Calculated properties

Li8GeO6 (P63cm), ε_[1-100] = -0.5%, uniaxial by DFT (PBEsol) → unit-cell parameter a 5.462 Å, lattice constant c 10.72 Å, mass density 2.680 g/cm³, nearest-neighbor distance averaged over all atoms 1.880 Å, smallest first-neighbour distance of germanium 1.759 Å, largest Ge–ligand distance in the first coordination shell 1.804 Å; vs lab value: unstrained Li8GeO6 (P63cm): a = 5.501, c = 10.722 Å (diffraction)
Hf3Nb2Mo3N8 (Pm), ε_[100] = +1.5%, uniaxial by DFT (PBEsol) → unit-cell parameter a 5.130 Å, b lattice parameter 2.927 Å, lattice constant c 11.46 Å, mass density 10.82 g/cm³, nearest-neighbor distance averaged over all atoms 2.203 Å, smallest first-neighbour distance of hafnium 2.226 Å
SnGeSi (P-3m1), ε_[11-20] = -0.75%, uniaxial by DFT (PBEsol) → unit-cell parameter a 4.151 Å, lattice constant c 10.24 Å, mass density 4.793 g/cm³, nearest-neighbor distance averaged over all atoms 2.464 Å, smallest first-neighbour distance of tin 2.582 Å, largest Sn–ligand distance in the first coordination shell 2.805 Å
GaSe (P63/mmc), under biaxial strain of +1% in the (11-20) plane by DFT (PBE) → unit-cell parameter a 3.859 Å, lattice constant c 6.835 Å, mass density 5.650 g/cm³, nearest-neighbor distance averaged over all atoms 2.797 Å, smallest first-neighbour distance of gallium 2.797 Å, largest Ga–ligand distance in the first coordination shell 2.807 Å; vs lab value: unstrained GaSe (hexagonal (lamellar)): density = 5.01 g/cm³
Na2Mn3InO8 (R-3m) by PBE+U → unit-cell parameter a 6.148 Å, lattice constant c 15.79 Å
orthorhombic GeS by rev-vdW-DF2 → unit-cell parameter a 10.57 Å, b lattice parameter 3.685 Å, lattice constant c 4.278 Å, mass density 4.175 g/cm³, nearest-neighbor distance averaged over all atoms 2.460 Å, smallest first-neighbour distance of germanium 2.460 Å; vs lab value: a = 10.47, b = 3.64, c = 4.3 Å (295 K, on the paper's own axes), density = 4.24 g/cm³ (orthorhombic, single crystal, calculated from X-ray cell)
Ni3Cu2Al5 (P4/mmm), ε_[110] = -3%, uniaxial by DFT (PBE) → unit-cell parameter a 2.856 Å, lattice constant c 15.25 Å, mass density 5.849 g/cm³, nearest-neighbor distance averaged over all atoms 2.487 Å, smallest first-neighbour distance of copper 2.566 Å, largest Cu–ligand distance in the first coordination shell 3.074 Å
Pb6S5Se (P-3m1), under biaxial strain of -1.2% in the (0001) plane by DFT (PBE) → unit-cell parameter a 4.218 Å, lattice constant c 21.17 Å, mass density 7.545 g/cm³, nearest-neighbor distance averaged over all atoms 3.000 Å, smallest first-neighbour distance of sulfur 2.992 Å, largest S–ligand distance in the first coordination shell 2.996 Å
SiO2 (Ima2) by DFT (PBEsol) → unit-cell parameter a 9.875 Å, b lattice parameter 8.572 Å, lattice constant c 5.118 Å, mass density 1.842 g/cm³, nearest-neighbor distance averaged over all atoms 1.616 Å, shortest distance between silicon and a neighbouring atom 1.610 Å; vs lab value: SiO2 (α tridymite, C2/c): density = 2270 kg/m³
Hf2CN (R-3m) by DFT (PBE) → unit-cell parameter a 3.257 Å, lattice constant c 15.97 Å, mass density 13.01 g/cm³, nearest-neighbor distance averaged over all atoms 2.297 Å
2H-WSe2, under biaxial strain of +1.5% in the (0001) plane by PBE+D3(BJ) → unit-cell parameter a 3.330 Å, lattice constant c 12.72 Å, mass density 9.295 g/cm³, nearest-neighbor distance averaged over all atoms 2.545 Å, smallest first-neighbour distance of selenium 2.545 Å, largest Se–ligand distance in the first coordination shell 2.545 Å; vs lab value: unstrained WSe2 (2H, P63/mmc): a = 3.282, c = 12.937 Å, density = 9.4 g/cm³
GeSi9 (I-4), under biaxial strain of -1.6% in the (001) plane by DFT (PBEsol) → unit-cell parameter a 8.484 Å, lattice constant c 5.521 Å, mass density 2.720 g/cm³, nearest-neighbor distance averaged over all atoms 2.341 Å, smallest first-neighbour distance of silicon 2.336 Å, largest Si–ligand distance in the first coordination shell 2.380 Å
CuO2 (Fd-3m) by DFT (PBE) → unit-cell parameter a 8.293 Å, mass density 4.451 g/cm³, nearest-neighbor distance averaged over all atoms 1.951 Å
HfGe2SiO8 (Cmmm), +3.6% uniaxial strain along [010] by DFT (PBEsol) → unit-cell parameter a 6.247 Å, b lattice parameter 6.624 Å, lattice constant c 5.830 Å, mass density 6.606 g/cm³, nearest-neighbor distance averaged over all atoms 1.866 Å, smallest first-neighbour distance of hafnium 2.027 Å
HgZnSe2 (P3m1), under biaxial strain of +2% in the (0001) plane by r2SCAN meta-GGA → unit-cell parameter a 4.253 Å, lattice constant c 34.12 Å, mass density 6.585 g/cm³, nearest-neighbor distance averaged over all atoms 2.541 Å, smallest first-neighbour distance of selenium 2.446 Å, largest Se–ligand distance in the first coordination shell 2.663 Å
YScN2 (C2/m) by DFT (PBEsol) → unit-cell parameter a 10.95 Å, b lattice parameter 3.303 Å, lattice constant c 5.738 Å, mass density 5.264 g/cm³, nearest-neighbor distance averaged over all atoms 2.283 Å, angle β between the conventional lattice vectors a and c 100.1 °
Li2PtZn (P4/mmm) by DFT (PBEsol) (remark: doubtful) → unit-cell parameter a 3.201 Å
Ti2V2CN (C2/m), under biaxial strain of +1% in the (001) plane by r2SCAN meta-GGA → unit-cell parameter a 9.183 Å, b lattice parameter 6.913 Å, lattice constant c 5.992 Å, mass density 5.213 g/cm³, nearest-neighbor distance averaged over all atoms 2.029 Å, smallest first-neighbour distance of nitrogen 2.002 Å
Ta2NbSe2Te4 (Cm), ε_[001] = +0.75%, uniaxial by PBE+D3(BJ) → unit-cell parameter a 14.11 Å, b lattice parameter 3.523 Å, lattice constant c 9.054 Å, mass density 8.777 g/cm³, nearest-neighbor distance averaged over all atoms 2.642 Å, smallest first-neighbour distance of niobium 2.555 Å
cubic Rb3Bi (Fm-3m) by DFT (PBEsol) → unit-cell parameter a 8.914 Å, mass density 4.364 g/cm³, nearest-neighbor distance averaged over all atoms 3.860 Å; vs lab value: a = 8.98 Å (BiF3 type, phase stable above 503 K), density = 4.27 g/cm³ (cubic, X-ray density)
ZrTe2 (P-3m1) by PBE+D3(BJ) → unit-cell parameter a 3.877 Å, lattice constant c 6.541 Å, mass density 6.756 g/cm³, nearest-neighbor distance averaged over all atoms 2.887 Å, smallest first-neighbour distance of zirconium 2.887 Å, largest Zr–ligand distance in the first coordination shell 2.887 Å; vs lab value: a = 3.95, c = 6.63 Å (octahedral coordination), density = 6.38 g/cm³
CdMnTe2 (Pmmm) by DFT (PBEsol) → unit-cell parameter a 4.110 Å, b lattice parameter 4.133 Å, lattice constant c 5.872 Å, mass density 7.035 g/cm³, nearest-neighbor distance averaged over all atoms 2.914 Å, smallest first-neighbour distance of tellurium 2.914 Å
GeSi3O8 (C2/m) by DFT (PBEsol) → unit-cell parameter a 8.489 Å, b lattice parameter 5.465 Å, lattice constant c 4.256 Å, mass density 4.792 g/cm³, nearest-neighbor distance averaged over all atoms 1.777 Å, angle β between the conventional lattice vectors a and c 90.44 °
Pt2PdNiGe4 (Pm) by DFT (PBEsol) → unit-cell parameter a 5.609 Å, b lattice parameter 3.616 Å, lattice constant c 6.058 Å, mass density 11.43 g/cm³, nearest-neighbor distance averaged over all atoms 2.439 Å, angle β between the conventional lattice vectors a and c 90.10 °
Ge8SSe7 (Pm), -1.2% uniaxial strain along [010] by rev-vdW-DF2 → unit-cell parameter a 8.840 Å, b lattice parameter 3.825 Å, lattice constant c 10.99 Å, mass density 5.208 g/cm³, nearest-neighbor distance averaged over all atoms 2.565 Å, smallest first-neighbour distance of selenium 2.582 Å
V3InGa2 (Pbcm) by DFT (PBE) → unit-cell parameter a 8.732 Å, b lattice parameter 8.199 Å, lattice constant c 5.240 Å
Al8P7As (Cm) by DFT (PBEsol) → unit-cell parameter a 13.34 Å, b lattice parameter 3.872 Å, lattice constant c 13.41 Å, mass density 2.469 g/cm³, nearest-neighbor distance averaged over all atoms 2.319 Å, angle β between the conventional lattice vectors a and c 99.64 °
VNb2TaO8 (Cmmm) by DFT (PBE) → unit-cell parameter a 6.775 Å, b lattice parameter 6.844 Å, lattice constant c 6.026 Å, mass density 6.486 g/cm³, nearest-neighbor distance averaged over all atoms 2.006 Å
BaSc2ZrO6 (P4/mmm) by DFT (PBEsol) → unit-cell parameter a 3.953 Å, lattice constant c 8.115 Å, mass density 5.427 g/cm³, nearest-neighbor distance averaged over all atoms 2.131 Å
Ba2ZnBi2 (Ibam), -3% biaxial strain in the (010) plane by DFT (PBE) → unit-cell parameter a 7.159 Å, b lattice parameter 14.75 Å, lattice constant c 6.979 Å, mass density 6.834 g/cm³, nearest-neighbor distance averaged over all atoms 3.066 Å, smallest first-neighbour distance of zinc 2.861 Å; vs lab value: Ba2ZnBi2 (Ibam): a = 7.28, b = 14.325, c = 7.089 Å (200 K, diffraction, on the paper's own axes)
Ti2Nb2Co5Ni (P4/mmm), ε_[110] = -1.5%, uniaxial by DFT (PBE) → unit-cell parameter a 3.029 Å, lattice constant c 14.35 Å, mass density 8.005 g/cm³, nearest-neighbor distance averaged over all atoms 2.532 Å, smallest first-neighbour distance of niobium 2.531 Å, largest Nb–ligand distance in the first coordination shell 2.703 Å
LaFeO3 (Pm-3m), at a pressure of 1.5 GPa by DFT (PBEsol) → unit-cell parameter a 3.797 Å, mass density 7.363 g/cm³, nearest-neighbor distance averaged over all atoms 2.056 Å, smallest first-neighbour distance of iron 1.899 Å, largest Fe–ligand distance in the first coordination shell 1.899 Å, volumetric change -0.811 %; vs lab value: LaFeO3 (orthorhombic perovskite, Pbnm setting, Pnma) at ambient pressure: density = 6.656 g/cm³ (X-ray density)